Computed values

ordered Hf0.75Ti0.25O2 (space group P-4m2), at 16 GPa / PET-OMat-S (machine-learned potential) / average volume per atom 10.2 Å^3/atom
akimotoite (MgSiO3), at 2.5 GPa / GGA-PBEsol / average volume per atom 8.7 Å^3/atom; vs experimental value: MgSiO3 (R-3) at ambient pressure: volume = 8.75 Å³/atom (diffraction)